Simulation summary

With r2SCAN, we obtain for Sr5Ge2N6 in P212121 a G-modulus of 38 GPa and an E of 97 GPa.
With HSE06, we obtain for Ag3BiSe3 in R3c a calculated energy band gap of 1.26 eV.
With r2SCAN, we obtain for NbPd6Au5 in Cmmm a magnetic moment per atom of 0.00 μB/atom.
Calculations on MnRh5 in Cmmm with r2SCAN yield an elongation of the equilibrium crystal shape of 1, a particle flatness (Wulff model) of 1.01, a ⟨γ⟩_Wulff of 2.233 J m-2, a nanoparticle formation energy (size 5 nm) of 0.103 eV atom⁻¹ and an equilibrium morphology sphericity of 0.93.
With r2SCAN, we obtain for CePdAs in P63/mmc a density of 8.17 g/cm^3, a decomposition energy ΔEd (compound minus competing phases) of -60 meV atom⁻¹, an atomization energy per atom of 4.97 eV atom⁻¹ and a density of states at the Fermi energy of 0.14 per eV per atom.
Calculations on MgCuP in Pnma with r2SCAN+rVV10 yield a volume of 14.6 Å³/atom.
Calculations on NaCaTa2O6 in Cmmm with r2SCAN yield a volume of 12.1 Å³/atom.
With r2SCAN, we obtain for CaBe2N2 in I4/mcm a formation enthalpy of -1.27 eV atom⁻¹.
With r2SCAN, we obtain for LiNbO3-type MgTiO3 in R3c a volume of 10.2 Å³/atom. Experiment gives MgTiO3 (R-3) a volume of 10.25 Å³/atom (diffraction).
With r2SCAN, we obtain for Zr8C4N3 in R-3m a magnetic moment per atom of 0.00 μB/atom.
With r2SCAN, we obtain for La8Si5ON14 in P-1 a density of 5.95 g/cm^3, a decomposition energy ΔEd (compound minus competing phases) of -5 meV atom⁻¹ and an atomization energy per atom of 6.16 eV atom⁻¹.
With band alignment in G0W0 (on r2SCAN's bands), we obtain for a (110) slab of pyrochlore Cd2Ta2O7 (against: water) (remark: a learned potential puts a cut that couldn't be used 0.35 J/m² lower) a G0W0 driving force for photocatalytic hydrogen evolution at pH 7 of 1.58 eV, an E(O2/H2O) − E_VBM (G0W0, pH 7) of 1.04 eV and a limiting overpotential available for photocatalytic splitting of neutral water from G_0W_0 band edges of 1.04 eV.